DFT results

wurtzite ZnS [P63mc], +1% biaxial strain in the (0001) plane | HSE06 | calculated band gap 3.53 eV; vs experiment: unstrained ZnS (2H, P63mc): band gap = 3.91 eV (2 K, gap at Gamma)
3C-SiC, pressure: 9 GPa | GLLB-SC | calculated band gap 2.47 eV; vs experiment: SiC (beta, F-43m) at ambient pressure: band gap = 2.4 eV
C [Fd-3m], +2% biaxial strain in the (001) plane, other dimensions held | GW (G₀W₀@PBE) | calculated band gap 4.83 eV; vs experiment: unstrained C (diamond, Fd-3m): band gap = 5.33 eV
ScIn₂N₃ [P3̄m1], at the lattice parameters of In₂AlN₃ | mBJ | calculated band gap 2.72 eV
VHfB₂ [P4/mmm] | PBE | calculated band gap 0.00 eV
SnTe [R3̄m], at the lattice parameters of GeTe | WC | calculated band gap 0.00 eV; vs experiment: unstrained SnTe (Fm-3m): band gap = 0.18 eV
double perovskite AgCs₂AsBr₆ | PBEsol | calculated band gap 0.56 eV
HfZr₂CN₂ [I4/mmm] | WC | calculated band gap 0.00 eV
Ti₃HfN₄ [Cmmm] | r²SCAN | calculated band gap 0.00 eV
zinc-blende ZnSe [F-43m] | HSE06@PBE | calculated band gap 2.39 eV; vs experiment: band gap = 2.67 eV (cubic, 300 K)
AlRu₂Mo [P4/mmm], at the lattice parameters of TiRu₂Al | PBE | calculated band gap 0.00 eV
LiZnN [F-43m], -1.5% biaxial strain in the (111) plane | PBE0@PBE | calculated band gap 2.63 eV; vs experiment: unstrained LiZnN (F-43m): band gap = 1.98 eV (photoacoustic spectroscopy)
cubic BAs [F4̄3m] | HSE06+D3(BJ) | calculated band gap 1.85 eV; vs experiment: band gap = 1.8 eV (approximate value)
zinc-blende BeSe | HSE06@PBE | calculated band gap 3.45 eV; vs experiment: band gap = 4.3 eV (adamantine, 300 K)
CaZn5 [P6/mmm], on the lattice of CaCu5 | PBE | calculated band gap 0.00 eV
2H-InAs | revPBE | calculated band gap 0.00 eV; vs experiment: InAs (wurtzite, P63mc): band gap = 0.44 eV (nanostructure, 300 K, polarized photocurrent spectroscopy)